DFT (r2SCAN) predicts that rhombohedral Y2CO (R-3m) has a crystallographic density Dx of 5.58 g/cm³ and a D(EF) of 0.02 per eV per atom.
DFT (r2SCAN) predicts that orthorhombic Pd4Na3As4 (Pmmm) has a photon-energy span of the hyperbolic band of 0.00 eV, a CIELAB chroma of 14, a CIELAB L* of 74, a CIE a* of 1, a colour coordinate b* of 14 and a smallest eigenvalue of the plasma frequency tensor of 3.14 eV.
DFT (r2SCAN) predicts that trigonal Hg2Hf3B4 (P-3m1) (wavelength: 1064, thickness: 10) has a colour coordinate b* of 4, a CIELAB chroma of 4, a flat-surface absorptance averaged over the solar spectrum of 41 %, a visible light transmittance of a film 10 nm thick of 18 %, a photon-energy span of the hyperbolic band of 0.00 eV and a polarization-dependent reflectance difference (1064 nm) of 16 points.
r2SCAN+rVV10 gives monoclinic MgC2O4 (magnesium oxalate) (P2_1/c) an ε(0) of 5.9.
r2SCAN+rVV10 gives rhombohedral InKS2 (R-3m) a total magnetic moment per atom of 0.00 Bohr magnetons per atom.
DFT (r2SCAN) predicts that monoclinic hafnium oxide has a mean atomic volume of 11.5 Å^3/atom. Experiment gives it a volume of 11.53 Å³/atom (diffraction).
DFT (r2SCAN) predicts that KN3 (C2/m) has a crystallographic density Dx of 1.66 g/cm³, an E_compound − E_competing phases of 23 meV atom⁻¹ and a cohesive energy Ec of 3.97 eV/atom. When KN3 (I4/mcm) is measured, the density is 2.04 g/cm³ (293 K).
DFT-PBE gives cubic AuK2 (Fd-3m) a formation enthalpy of -0.19 eV/atom.
r2SCAN+rVV10 predicts that triclinic SnICl2 (P-1) has a total magnetic moment per atom of 0.00 Bohr magnetons per atom.
DD-r2SCANH with spin-orbit coupling predicts that tetragonal La2CaSe4 (I-42d) has an excess of the smallest direct bandgap over the fundamental bandgap at the DD-r2SCANH level of 0.00 eV.
DFT-PBEsol gives TiMoRe (P-3m1) a formation enthalpy of -0.27 eV/atom.
hybrid DFT (HSE06) predicts that orthorhombic inverse perovskite Ca3GeO (Pnma) has a calculated VBM–CBM gap of 0.68 eV. As measured, Ca3GeO (Imma) has a band gap of 0.8 eV (powder, diffuse reflectance).
r2SCAN, from the optical spectrum predicts that trigonal Pd3Ru3Zr4Sc2 (P-3m1) has a Drude plasma frequency of 4.21 eV.
r2SCAN+rVV10 gives monoclinic GeH2·NH3·H2O (P2_1) a formation enthalpy of -0.43 eV/atom.
DFT (r2SCAN) predicts that tetragonal IrBa2O4 (I4/mmm) (remark: the magnetic order is undecided) has a total magnetic moment per atom of 0.12 Bohr magnetons per atom.
PBEsol with the coupling to phonons predicts that tetragonal IrRhBaAs2 (I-4m2) has a γ of 9.88 mJ/(mol K²).
DD-r2SCANH with spin-orbit coupling gives orthorhombic CsNO3 (cesium nitrate) (Pmmn) an excess of the smallest direct bandgap over the fundamental bandgap at the DD-r2SCANH level of 0.00 eV.
G0W0 with spin-orbit coupling gives K2NbSbO6 (I4/mmm) a calculated VBM–CBM gap of 4.08 eV.
DFT-PBEsol gives Co2NiBe5 (P4/mmm) a total magnetic moment per atom of 0.00 Bohr magnetons per atom.
r2SCAN+rVV10 gives SrPbCl4 (Pmn21) a lowest optical phonon frequency of 28 cm⁻¹ and a highest vibrational frequency of 240 cm⁻¹.
DFT (r2SCAN) predicts that orthorhombic AgBaO2 (Ama2) has a total magnetic moment per atom of 0.00 Bohr magnetons per atom.
DFT (r2SCAN) gives orthorhombic Os8Y3B6 (Fmmm) a total magnetic moment per atom of 0.00 Bohr magnetons per atom.
DFT (r2SCAN) predicts that CuGa5Ti2O12 (Pbam) has a crystallographic density Dx of 5.30 g/cm³, an E_compound − E_competing phases of 31 meV atom⁻¹ and a cohesive energy Ec of 5.39 eV/atom.
HSE06 with spin-orbit coupling predicts that SrLa2Sn2As4 (P-3m1) has an energy gap Eg from HSE06 with spin-orbit interaction of 0.02 eV, an E_inv (HSE06, negative for inverted bands) of 0.03 eV and a topological energy gap from the HSE06 hybrid functional of 0.00 eV.
hybrid DFT (HSE06) gives PdPtSeBr2 (Imm2) a calculated VBM–CBM gap of 1.64 eV.
DFT (r2SCAN) gives orthorhombic GaCsO2 (Ima2) a formation enthalpy of -1.98 eV/atom.
DFT (r2SCAN) gives cubic Pd7Ca4Ge6 (Im-3m) a crystallographic density Dx of 7.13 g/cm³, an E_compound − E_competing phases of 30 meV atom⁻¹, a cohesive energy Ec of 4.29 eV/atom and a D(EF) of 0.49 per eV per atom.
hybrid DFT (HSE06) gives B-niobium pentoxide (C2/c) an ε(0) of 34.9. In the lab, Nb2O5 (amorphous) shows a static permittivity of 40.
DFT (r2SCAN) gives rh-indium oxide a crystallographic density Dx of 7.23 g/cm³, an E_compound − E_competing phases of 21 meV atom⁻¹ and a cohesive energy Ec of 4.49 eV/atom. Experimentally, it has a density of 7.31 g/cm³ (corundum type, calculated from cell). Experimentally, In2O3 (Ia-3) has a cohesive energy of 4.46 eV per atom (heats of formation).
DFT (r2SCAN) gives rhombohedral Ru6Ti5Sb3 (R3m) a r.m.s. velocity on the Fermi surface of 2.01 10⁵ m/s.
r2SCAN+rVV10, from the Fermi surface gives Ba5CdSb2 (I4/mcm) a ⟨ωp⟩ of 1.37 eV.
r2SCAN+rVV10 predicts that trigonal Ba2KNH2 (P-3m1) has a crystallographic density Dx of 3.94 g/cm³ and a cohesive energy Ec of 3.05 eV/atom.